Calculated properties

As measured, unstrained Cl3CoCs (phase not stated) has an ordered moment of 3 μB (powder, for Co, 4.2 K, neutron diffraction). Cl3CoCs (R-3m) (lattice parameters set to CsMnCl3 values) was studied in WC, where its largest spin moment on one atom equals 2.440 μB.

Measurements on unstrained Ga (Cmce) find a highest zone-centre phonon of 246 cm⁻¹ (Raman scattering). Within SevenNet-0 (machine-learned potential), α-Ga (+1% biaxial strain in (100), no Poisson relaxation) (remark: doubtful: it relaxed to a cell whose proportions differ from the given one's by over 8%; without LO-TO splitting) is found to have a highest zone-center phonon frequency of 177 cm⁻¹.

In experiments on K3Sb (Fm-3m), the band gap is 1.4 eV (cubic, p-type). cubic K3Sb (Fm-3m) was studied in DFT-LDA, where its calculated band gap equals 1.03 eV.

Within GGA-PBE, fcc H3La (-0.5% uniaxial deformation along [110]) is found to have a volume of 10.8 Å³ per atom.